First-principles data

[r2SCAN+U+rVV10] AlCoO3 in R-3, rhombohedral: volume = 8.5 Å³ per atom
[r2SCAN] HfO2 in Pnma: volume = 11.7 Å³ per atom [measured: HfO2 (P21/c): volume = 11.53 Å³/atom (diffraction)]
[r2SCAN] In2SbTe in R-3m, rhombohedral: volume = 29.0 Å³ per atom
[r2SCAN+rVV10] FeLiNa3H6 in R-3c, rhombohedral: volume = 9.9 Å³ per atom
[r2SCAN+rVV10] orthorhombic silicon diselenide: volume = 28.0 Å³ per atom [measured: volume = 28.28 Å³/atom (diffraction)]
[r2SCAN] LiAl3 in R-3m: volume = 16.2 Å³ per atom
[r2SCAN] Zr3YKCs8Sb8 in C2, monoclinic: volume = 47.4 Å³ per atom
[HSE06] LaGeAsO6 in P312, trigonal: volume = 12.2 Å³ per atom
[r2SCAN] CsHf6O2C3N6F15 in P3m1, trigonal: volume = 16.0 Å³ per atom
[r2SCAN] TiHf7Ba8O24 in Pm-3m, cubic: volume = 14.3 Å³ per atom
[r2SCAN+rVV10] barium metaniobate in R3m, rhombohedral: volume = 14.3 Å³ per atom [measured: BaNb2O6 (P21/c): volume = 13.86 Å³/atom (diffraction)]
[HSE06] In2GeSe in I-42d: volume = 29.7 Å³ per atom
[HSE06] Au3GdO6 in I4_1/a, tetragonal: volume = 13.9 Å³ per atom
[r2SCAN] ScAgSe2 in P-3m1, trigonal: volume = 21.8 Å³ per atom
[r2SCAN] TiZr3Hf5 in P-62m, hexagonal: volume = 22.0 Å³ per atom
[PBE0] fluorite-type radium fluoride: volume = 21.8 Å³ per atom [measured: volume = 21.52 Å³/atom (diffraction)]
[r2SCAN+rVV10] Th5OsTe4 in P4/m: volume = 27.5 Å³ per atom
[r2SCAN] SnCoY in P-62m, hexagonal: volume = 20.2 Å³ per atom
[r2SCAN] Zr2CaN3 in C2/m, monoclinic: volume = 12.7 Å³ per atom
[r2SCANh] AgYO2 in R-3m, rhombohedral: volume = 16.4 Å³ per atom
[r2SCAN] Ta11CoSi4 in P-1: volume = 16.4 Å³ per atom
[r2SCAN] Al7Ga2Li11 in R-3m, rhombohedral: volume = 15.6 Å³ per atom
[HSE06+D3] GaTeCl in Pnnm, orthorhombic: volume = 27.8 Å³ per atom [measured: volume = 28.80 Å³/atom (diffraction)]
[r2SCAN] Gd2Ba2O5 in P4mm, tetragonal: volume = 18.9 Å³ per atom